DFT results

In6ZrBa (#123) / GGA-PBE / V/N: 27.2 A^3/atom
InGa2Al2Sb5 (Cm) / r2SCAN meta-GGA / V/N: 30.3 A^3/atom
Ge7C (P-43m) / GFN1-xTB (tight binding) / V/N: 21.3 A^3/atom
LiPdGa2 (Fm-3m) / GGA-PBEsol / V/N: 14.1 A^3/atom [experiment: volume = 13.87 Å³/atom (diffraction)]
rutile-type ZrO2, (100) biaxial strain, ε = -1.2% / rigid-ion Morse (force field) / V/N: 12.7 A^3/atom [experiment: unstrained ZrO2 (P21/c): volume = 11.73 Å³/atom (298 K, diffraction)]
Hf3TiNb2N6 (C2/m), -1.5% uniaxial strain along [001] / PET-OMat-S (machine-learned potential) / V/N: 11.1 A^3/atom
Al2AsSb (#160) / GGA-PBEsol / V/N: 26.0 A^3/atom
PtFe5 (#164) / GGA-PBE / V/N: 12.8 A^3/atom
GaIn2Sb3 (#119) / PET-OMat-S (machine-learned potential) / V/N: 34.3 A^3/atom
SnC5Si2 (P3m1) / GFN1-xTB (tight binding) / V/N: 10.7 A^3/atom
Ag2TaNbO6 (C2) / GGA-PBEsol / V/N: 16.0 A^3/atom
SnSi5C6 (#5), (100) biaxial strain, ε = +2.4% / GGA-PBEsol / V/N: 11.6 A^3/atom
SnAu2Ag (#216) / r2SCAN meta-GGA / V/N: 19.1 A^3/atom
Bi2IrFeO6 (P4mm) / MACE-MPA-0 (machine-learned potential) / V/N: 13.9 A^3/atom
Al (#225) / GGA-PBEsol / V/N: 16.2 A^3/atom [experiment: volume = 16.60 Å³/atom (diffraction)]
beta-SnSe / DFT-LDA / V/N: 25.1 A^3/atom [experiment: SnSe (Fm-3m): volume = 27.27 Å³/atom (diffraction)]